MnZrO3 (R3c) / r2SCAN+U+rVV10 / net spin moment 0.0 Bohr magnetons per atom
LiTlSe2 (P-3m1) / r2SCAN / net spin moment 0.0 Bohr magnetons per atom
Cs8Tl3In3 (R3) / PBE / net spin moment 0.0 Bohr magnetons per atom
Cu6NbVSe8 (P-42m) / r2SCAN / net spin moment 0.0 Bohr magnetons per atom
YSc5Ga3 (P6322) / PBE / net spin moment 0.0 Bohr magnetons per atom
silver bismuth selenide (AgBiSe$_{2}$) (Pnma, No. 62) / r2SCAN+D4 / net spin moment 0.0 Bohr magnetons per atom
AgNi3O2F6 (P-3m1) / r2SCAN (remark: the magnetic order is undecided) / net spin moment 0.1 Bohr magnetons per atom
TiNbSi (P4/nmm) / r2SCAN / net spin moment 0.0 Bohr magnetons per atom
HgAuSF (C2/c) / r2SCAN+D4 / net spin moment 0.0 Bohr magnetons per atom
Na$_{3}$ReN$_{3}$ (sodium rhenium nitride) (Cmcm, No. 63) / r2SCAN / net spin moment 0.0 Bohr magnetons per atom
LiSrVF$_{6}$ (lithium strontium vanadium fluoride) (P$\bar{3}$1c, No. 163) / r2SCAN+U (remark: the magnetic order is undecided) / net spin moment 0.2 Bohr magnetons per atom
LiAl(CO$_{3}$)$_{2}$ (R$\bar{3}$, No. 148) / r2SCAN+rVV10 / net spin moment 0.0 Bohr magnetons per atom
VCrH$_{4}$ (vanadium chromium hydride) (R$\bar{3}$m, No. 166) / r2SCAN / net spin moment 0.0 Bohr magnetons per atom
Lu10Mn13C18 (I-43m) / r2SCAN (remark: the magnetic order is undecided) / net spin moment 0.1 Bohr magnetons per atom
rucklidgeite (PbBi$_{2}$Te$_{4}$) / PBE / net spin moment 0.0 Bohr magnetons per atom
double perovskite Sr$_{2}$CeIrO$_{6}$ / PBE / net spin moment 0.1 Bohr magnetons per atom
Zr$_{2}$AgH$_{2}$ (zirconium silver hydride) (I4/mmm, No. 139) / r2SCAN+D3 / net spin moment 0.0 Bohr magnetons per atom
PtGa2Br8 (C2/m) / r2SCAN+rVV10 / net spin moment 0.0 Bohr magnetons per atom
C7H5N3S2 (P1) / r2SCAN / net spin moment 0.0 Bohr magnetons per atom
Li$_{2}$AlRhO$_{4}$ (lithium aluminum rhodium oxide) (C2/m, No. 12) / r2SCAN / net spin moment 0.0 Bohr magnetons per atom
TlBi$_{3}$O$_{4}$I$_{2}$ (Amm2, No. 38) / r2SCAN+rVV10 / net spin moment 0.0 Bohr magnetons per atom
RbYbSe$_{2}$ (rubidium ytterbium selenide) (R$\bar{3}$m, No. 166) / r2SCAN / net spin moment 0.0 Bohr magnetons per atom
RaThF$_{6}$ (radium thorium fluoride) (R$\bar{3}$m, No. 166) / r2SCAN+rVV10 / net spin moment 0.0 Bohr magnetons per atom
Zr$_{4}$MoBeSi$_{2}$ (zirconium molybdenum beryllium silicide) (I4/mcm, No. 140) / r2SCAN / net spin moment 0.1 Bohr magnetons per atom
K$_{2}$Fe$_{2}$O$_{3}$Se (C2, No. 5) / r2SCAN / net spin moment 0.0 Bohr magnetons per atom
CsMnO$_{2}$ (cesium manganese oxide) (P4$_{1}$2$_{1}$2, No. 92) / r2SCAN+U / net spin moment 1.0 Bohr magnetons per atom
NiZn11Ga2 (C2/m) / r2SCAN / net spin moment 0.0 Bohr magnetons per atom
lutetium oxychloride (LuOCl) (P4/nmm, No. 129) / r2SCAN+rVV10 / net spin moment 0.0 Bohr magnetons per atom
PbYCuSe$_{3}$ (lead yttrium copper selenide) (Cmcm, No. 63) / r2SCAN / net spin moment 0.0 Bohr magnetons per atom
C$_{5}$H$_{2}$N$_{3}$Cl (Pmm2, No. 25) / r2SCAN+D4 / net spin moment 0.0 Bohr magnetons per atom
CsRbZrI$_{6}$ (cesium rubidium zirconium iodide) (F$\bar{4}$3m, No. 216) / r2SCAN+rVV10 / net spin moment 0.0 Bohr magnetons per atom
MgZn2-type ZrFe$_{2}$ / r2SCAN / net spin moment 1.2 Bohr magnetons per atom [observed: ZrFe2 (Fd-3m): saturation moment per atom 1.047 μB (4.2 K, saturation magnetization)]